cubic LaCo13 intermetallic (space group Fm-3c) by a learned potential, at 300 K with vibrations, on a structure that the potential relaxed and DFT didn't → MLIP atomic volume at room temperature with phonon contributions 12.82 Å^3/atom [lab value: volume = 12.99 Å³/atom (diffraction)]
orthorhombic chromium oxide (CrO2) (space group Pbcn) by a learned potential, at 300 K with vibrations, on a structure that the potential relaxed and DFT didn't → MLIP atomic volume at room temperature with phonon contributions 9.35 Å^3/atom [lab value: CrO2 (P42/mnm): volume = 9.50 Å³/atom (diffraction)]
MoReSi2 (space group P-6m2) by a learned potential, at 300 K with vibrations, on a structure that the potential relaxed and DFT didn't → MLIP atomic volume at room temperature with phonon contributions 14.37 Å^3/atom
cubic lutetium gold antimonide (Lu3Au3Sb4) (space group I-43d) by a learned potential, at 300 K with vibrations, on a structure that the potential relaxed and DFT didn't → MLIP atomic volume at room temperature with phonon contributions 23.04 Å^3/atom